First-principles data

crystal, theory, unit-cell edge length a [Å], unit-cell edge length c [Å], experiment
InGaO3 II, r2SCAN meta-GGA, 3.321, 12.045, "a = 3.31, c = 12.039 Å (database record of J. Inorg. Nucl. Chem. 30)"